{"formula": "trigonal AuCuSn2", "sg": "P-3m1", "case": "ε_[1-100] = +1.5%, uniaxial", "xc": "DFT (PBEsol)", "electronic density of states near the Fermi level (within about 0.2 eV) [states/eV per atom]": 0.321, "total energy per atom referenced to zero strain [meV/atom]": 0.446, "uniaxial stress σ (positive in tension) [GPa]": 0.688}
{"formula": "rhombohedral ordered Sn0.125Ge0.75Si0.125", "sg": "R3m", "case": "-1% (11-20) biaxial strain", "xc": "DFT (PBEsol)", "electronic density of states near the Fermi level (within about 0.2 eV) [states/eV per atom]": 0.028, "total energy per atom referenced to zero strain [meV/atom]": 2.377, "average in-plane stress (tensile positive) [GPa]": -1.494}
{"formula": "orthorhombic RuVO4", "sg": "Cmmm", "xc": "DFT (PBEsol)", "electronic density of states near the Fermi level (within about 0.2 eV) [states/eV per atom]": 0.628}
{"formula": "AgCu2Sn", "sg": "Amm2", "case": "+1.5% biaxial strain in the (100) plane, other dimensions held", "xc": "DFT (PBEsol)", "electronic density of states near the Fermi level (within about 0.2 eV) [states/eV per atom]": 0.266, "total energy per atom referenced to zero strain [meV/atom]": 3.892}
{"formula": "rhombohedral ordered Ge0.75Sn0.25", "sg": "R3m", "xc": "r2SCAN meta-GGA", "remark": "doubtful", "electronic density of states near the Fermi level (within about 0.2 eV) [states/eV per atom]": 0.036}
{"formula": "tetragonal NbSiBi", "sg": "P4/nmm", "xc": "DFT (PBEsol)", "electronic density of states near the Fermi level (within about 0.2 eV) [states/eV per atom]": 0.283, "isotropic shear modulus μ (Hill approximation) [GPa]": 88.52, "Hill-averaged Young's modulus [GPa]": 215.3, "C11 [GPa]": 225.6, "C12 [GPa]": 92.18, "C13 [GPa]": 78.28}
{"formula": "Ti2AlC MAX phase", "sg": "P63/mmc", "xc": "LAK", "electronic density of states near the Fermi level (within about 0.2 eV) [states/eV per atom]": 0.316}
{"formula": "CaCu5-type LaNi5", "sg": "P6/mmm", "case": "at 4 GPa", "xc": "vdW-DF", "electronic density of states near the Fermi level (within about 0.2 eV) [states/eV per atom]": 1.195}
{"formula": "α-tin", "xc": "DFT (PBEsol)", "electronic density of states near the Fermi level (within about 0.2 eV) [states/eV per atom]": 0.063, "isotropic shear modulus μ (Hill approximation) [GPa]": 22.38, "Hill-averaged Young's modulus [GPa]": 57.13, "C11 [GPa]": 63.49, "C12 [GPa]": 32.09, "C44 [GPa]": 28.38, "observed": "C11 69 GPa (gray tin, 300 K), C12 33 GPa (inelastic neutron scattering data), C44 36.2 GPa (gray tin); Sn (tetragonal, I41/amd): shear modulus 18.4 GPa; Sn (β, I41/amd): Young's modulus 49.9 GPa (293 K)"}
{"formula": "beta-PdZn", "sg": "P4/mmm", "xc": "optB88-vdW", "electronic density of states near the Fermi level (within about 0.2 eV) [states/eV per atom]": 0.206, "⟨v_F⟩ [10⁵ m/s]": 10.78, "Drude plasma energy ħω_p averaged over directions [eV]": 7.390, "Drude plasma frequency for light polarized in the basal plane [eV]": 6.369, "bare c-axis plasma frequency ω_p,c [eV]": 9.095, "direction-averaged resistivity scaling figure of merit (ρ_0λ) [10⁻¹⁶ Ω m²]": 10.95}
{"formula": "Ba2FeWO6", "sg": "Fm-3m", "xc": "DFT (PBE)", "electronic density of states near the Fermi level (within about 0.2 eV) [states/eV per atom]": 0.227, "spin polarisation of the electronic states near the Fermi level [%]": -100, "maximum site-projected spin moment [μB]": 3.506, "observed": "Ba2FeWO6 (I4/m): ordered moment 3.49 μB (for Fe, 10 K, neutron powder diffraction)"}
{"formula": "1T-titanium diselenide", "sg": "P-3m1", "case": "+0.75% (0001) biaxial strain", "xc": "DFT-LDA", "electronic density of states near the Fermi level (within about 0.2 eV) [states/eV per atom]": 0.323, "⟨v_F⟩ [10⁵ m/s]": 4.087, "total energy per atom referenced to zero strain [meV/atom]": 0.959, "average in-plane stress (tensile positive) [GPa]": 1.076}
{"formula": "NbWTe3S", "case": "nanosheet", "xc": "rev-vdW-DF2", "electronic density of states near the Fermi level (within about 0.2 eV) [states/eV per atom]": 0.802}
{"formula": "monoclinic BiNbSe4", "sg": "P2/m", "xc": "DFT-LDA", "electronic density of states near the Fermi level (within about 0.2 eV) [states/eV per atom]": 0.203}
{"formula": "trigonal TaSi4C5", "sg": "P3m1", "xc": "optB88-vdW", "electronic density of states near the Fermi level (within about 0.2 eV) [states/eV per atom]": 0.268}
{"formula": "trigonal ordered In0.5Ga0.5P0.5Sb0.5", "sg": "P3m1", "xc": "DFT (PBE)", "electronic density of states near the Fermi level (within about 0.2 eV) [states/eV per atom]": 0.168, "⟨v_F⟩ [10⁵ m/s]": 3.424}
{"formula": "rhombohedral PdNi", "sg": "R-3m", "xc": "BLYP", "electronic density of states near the Fermi level (within about 0.2 eV) [states/eV per atom]": 1.532, "⟨v_F⟩ [10⁵ m/s]": 2.944, "spin polarisation of the electronic states near the Fermi level [%]": -79.16, "maximum site-projected spin moment [μB]": 0.794}
{"formula": "trigonal TaW2Mo2C5", "sg": "P3m1", "xc": "r2SCAN meta-GGA", "electronic density of states near the Fermi level (within about 0.2 eV) [states/eV per atom]": 0.267}
{"formula": "bcc calcium", "xc": "DFT (PBEsol)", "electronic density of states near the Fermi level (within about 0.2 eV) [states/eV per atom]": 1.543, "C11 [GPa]": 13.81, "C12 [GPa]": 17.73, "C44 [GPa]": 11.71}
{"formula": "L12 Ag3In", "xc": "DFT (PBEsol)", "electronic density of states near the Fermi level (within about 0.2 eV) [states/eV per atom]": 0.290, "⟨v_F⟩ [10⁵ m/s]": 12.65, "isotropic shear modulus μ (Hill approximation) [GPa]": 27.52, "Hill-averaged Young's modulus [GPa]": 75.89, "C11 [GPa]": 121.4, "C12 [GPa]": 95.93, "observed": "Ag3In (alloy, P63/mmc): Young's modulus 82.3 GPa (303 K, nanoindentation)"}
{"formula": "PdNiSi2", "sg": "Pmn21", "xc": "optB88-vdW", "electronic density of states near the Fermi level (within about 0.2 eV) [states/eV per atom]": 0.312}
{"formula": "Hf2Nb", "sg": "P-3m1", "case": "at 1 GPa", "xc": "PW91", "electronic density of states near the Fermi level (within about 0.2 eV) [states/eV per atom]": 0.937}
{"formula": "monoclinic ordered Hf0.5Zr0.25Ti0.25N", "sg": "Cm", "case": "-3% (010) biaxial strain", "xc": "DFT (PBE)", "electronic density of states near the Fermi level (within about 0.2 eV) [states/eV per atom]": 0.361, "total energy per atom referenced to zero strain [meV/atom]": 34.35, "average in-plane stress (tensile positive) [GPa]": -16.83}
{"formula": "orthorhombic platinum silicide", "sg": "Pnma", "case": "P = 6 GPa", "xc": "WC", "electronic density of states near the Fermi level (within about 0.2 eV) [states/eV per atom]": 0.226}